Computed values

formula, symmetry, system, observed, method, result
sinoite (Si2N2O), -, at 5 GPa, "Si2N2O (Cmc21) at ambient pressure: refractive index 1.74 (at 589 nm, least principal value)", DFT (PBE), softest optical mode frequency at q = 0 (negative if unstable) 198.1 cm^-1; one-third of the trace of the high-frequency dielectric tensor 3.387; polarization-averaged long-wavelength refractive index 1.840
tetragonal HfZrO4, P-4m2, -, -, DFT (PBE), softest optical mode frequency at q = 0 (negative if unstable) 72.75 cm^-1
tetragonal YGaN2, I41/amd, -, -, PET-OMat-S+D3(BJ) (machine-learned potential), softest optical mode frequency at q = 0 (negative if unstable) -237.5 cm^-1
monoclinic ZrHfSiGe, Pm, -, -, PET-MAD-S 1.6 (machine-learned potential), softest optical mode frequency at q = 0 (negative if unstable) 98.93 cm^-1
trigonal AlScGaN3, P3m1, -, -, PET-OMat-S (machine-learned potential), softest optical mode frequency at q = 0 (negative if unstable) 125.4 cm^-1
LaIrGe3, I4mm, -, -, DFT (PBE), softest optical mode frequency at q = 0 (negative if unstable) 87.81 cm^-1
orthorhombic Mn3SeTe2, Imm2, -, -, SevenNet-0 (machine-learned potential), softest optical mode frequency at q = 0 (negative if unstable) 35.31 cm^-1
rhombohedral AlAg, R-3m, on the lattice of AlCu, -, DFT-LDA, softest optical mode frequency at q = 0 (negative if unstable) 205.6 cm^-1
orthorhombic BaSrHf2O6, Cmmm, -, -, DFT (PBEsol), softest optical mode frequency at q = 0 (negative if unstable) 20.03 cm^-1; one-third of the trace of the high-frequency dielectric tensor 4.586; polarization-averaged long-wavelength refractive index 2.141
trigonal BaSrPbSnO6, P3m1, -, -, DFT (PBE), softest optical mode frequency at q = 0 (negative if unstable) -127.9 cm^-1
L21 TaFe2Al, -, -, -, DFT (r2SCAN), softest optical mode frequency at q = 0 (negative if unstable) 222.8 cm^-1
CrZrN2, P4/mmm, -, -, PET-OMat-S (machine-learned potential), softest optical mode frequency at q = 0 (negative if unstable) 131.5 cm^-1
hexagonal close-packed Ir, -, -2% biaxial strain in the (0001) plane, -, DFT (PBEsol), softest optical mode frequency at q = 0 (negative if unstable) 123.9 cm^-1
monoclinic Ga2Al3As5, C2, -, -, DFT (PBEsol), softest optical mode frequency at q = 0 (negative if unstable) 90.32 cm^-1; one-third of the trace of the high-frequency dielectric tensor 10.95; polarization-averaged long-wavelength refractive index 3.309
monoclinic LiBSe2, Cm, -, -, DFT (PBEsol), softest optical mode frequency at q = 0 (negative if unstable) 51.73 cm^-1
cubic NaAg3Cl4, P-43m, -, -, DFT (PBE), softest optical mode frequency at q = 0 (negative if unstable) 19.00 cm^-1; one-third of the trace of the high-frequency dielectric tensor 3.193